First-principles data

TiNiSi4 in P4/mmm | r²SCAN | unit-cell parameter a: 3.558 Å | cell parameter along the c axis: 6.905 Å | density ρ: 4.159 g/cc | average nearest-neighbor distance: 2.388 Å | shortest Ni–neighbor distance in the first coordination shell: 2.341 Å | maximum first-shell Ni–neighbour separation r_max: 2.341 Å
ordered Cd0.8Hg0.2Se in R3m, No. 160 | HSE06 | unit-cell parameter a: 4.350 Å | cell parameter along the c axis: 53.24 Å | density ρ: 5.966 g/cc | average nearest-neighbor distance: 2.662 Å | shortest Cd–neighbor distance in the first coordination shell: 2.660 Å | maximum first-shell Cd–neighbour separation r_max: 2.664 Å
La6Al2O in Fm-3m | r²SCAN | unit-cell parameter a: 10.12 Å | density ρ: 5.792 g/cc | average nearest-neighbor distance: 2.746 Å | shortest Al–neighbor distance in the first coordination shell: 3.577 Å | maximum first-shell Al–neighbour separation r_max: 3.577 Å
MoS6V2 in R-3, No. 148, +1.6% [11-20] uniaxial strain | rVV10 | unit-cell parameter a: 5.620 Å | cell parameter along the c axis: 17.59 Å | density ρ: 4.005 g/cc | average nearest-neighbor distance: 2.384 Å | shortest Mo–neighbor distance in the first coordination shell: 2.436 Å | maximum first-shell Mo–neighbour separation r_max: 2.444 Å
As2Ba2Sr in P-3m1, No. 164, under biaxial strain of -0.75% in the (0001) plane | HSE06 | unit-cell parameter a: 5.412 Å | cell parameter along the c axis: 7.159 Å | density ρ: 4.682 g/cc | average nearest-neighbor distance: 3.256 Å | shortest As–neighbor distance in the first coordination shell: 3.206 Å | maximum first-shell As–neighbour separation r_max: 3.674 Å
A15 Cr3Ge, under biaxial strain of -3% in the (111) plane | r²SCAN | unit-cell parameter a: 4.493 Å | density ρ: 8.387 g/cc | average nearest-neighbor distance: 2.305 Å | shortest Cr–neighbor distance in the first coordination shell: 2.247 Å | maximum first-shell Cr–neighbour separation r_max: 2.840 Å | relative change in the (111) interplanar spacing: 2.368 % [measured: unstrained Cr3Ge (cubic, Pm-3n): density = 7.28 g/cm³; unstrained Cr3Ge (β-W type, Pm-3n): a = 4.623 Å]
A15 GeNb3 | r²SCAN | unit-cell parameter a: 5.147 Å | density ρ: 8.556 g/cc | average nearest-neighbor distance: 2.650 Å | shortest Nb–neighbor distance in the first coordination shell: 2.574 Å | maximum first-shell Nb–neighbour separation r_max: 3.152 Å [measured: a = 5.142 Å (A15, CVD, unirradiated, about 76 at% Nb, X-ray diffraction), density = 8.47 g/cm³ (β-W type, X-ray density)]
HfK2Se4Sn in P2/m, No. 10 | r²SCAN | unit-cell parameter a: 7.378 Å | lattice parameter b: 4.082 Å | cell parameter along the c axis: 7.821 Å | density ρ: 5.086 g/cc | average nearest-neighbor distance: 2.879 Å | conventional unit cell angle β: 106.6 °
AgP2 in P2_1/c, No. 14 | r²SCAN | unit-cell parameter a: 6.212 Å | lattice parameter b: 5.085 Å | cell parameter along the c axis: 7.843 Å | density ρ: 4.960 g/cc | average nearest-neighbor distance: 2.298 Å | conventional unit cell angle β: 113.4 ° [measured: a = 6.217, b = 5.059, c = 7.806 Å (on the paper's own axes), density = 5.01 g/cm³]
Bi2Se2IBr in Pm, +0.8% uniaxial strain along [001] | HSE06+D3 | unit-cell parameter a: 6.635 Å | lattice parameter b: 4.189 Å | cell parameter along the c axis: 7.498 Å | density ρ: 6.238 g/cc | average nearest-neighbor distance: 2.899 Å | shortest I–neighbor distance in the first coordination shell: 3.227 Å
Cd2HgMg2Te5 in R3m, No. 160, under biaxial strain of -3.6% in the (0001) plane | HSE06 | unit-cell parameter a: 4.453 Å | cell parameter along the c axis: 58.00 Å | density ρ: 5.563 g/cc | average nearest-neighbor distance: 2.780 Å | shortest Cd–neighbor distance in the first coordination shell: 2.791 Å | maximum first-shell Cd–neighbour separation r_max: 2.826 Å
HfSe2Te2Zr in Cm, No. 8, under biaxial strain of -3% in the (100) plane | r2SCAN+D3(BJ) | unit-cell parameter a: 14.71 Å | lattice parameter b: 3.759 Å | cell parameter along the c axis: 6.508 Å | density ρ: 7.032 g/cc | average nearest-neighbor distance: 2.719 Å | shortest Zr–neighbor distance in the first coordination shell: 2.664 Å
ordered Si0.5Ge0.375Sn0.125 in R3m, No. 160 | r²SCAN | unit-cell parameter a: 3.999 Å | cell parameter along the c axis: 39.41 Å | density ρ: 4.097 g/cc | average nearest-neighbor distance: 2.424 Å
Ga5IrZr in P4/mmm, No. 123 | r²SCAN | unit-cell parameter a: 4.221 Å | cell parameter along the c axis: 6.684 Å | density ρ: 8.813 g/cc | average nearest-neighbor distance: 2.623 Å
Ba2SrCa in Cmm2 | PBEsol | unit-cell parameter a: 4.963 Å | lattice parameter b: 6.468 Å | cell parameter along the c axis: 12.86 Å | density ρ: 3.237 g/cc | average nearest-neighbor distance: 3.963 Å
BeSeTeZn in P3m1, No. 156 | r²SCAN | unit-cell parameter a: 3.994 Å | cell parameter along the c axis: 6.572 Å | density ρ: 5.138 g/cc | average nearest-neighbor distance: 2.347 Å | shortest Te–neighbor distance in the first coordination shell: 2.456 Å | maximum first-shell Te–neighbour separation r_max: 2.631 Å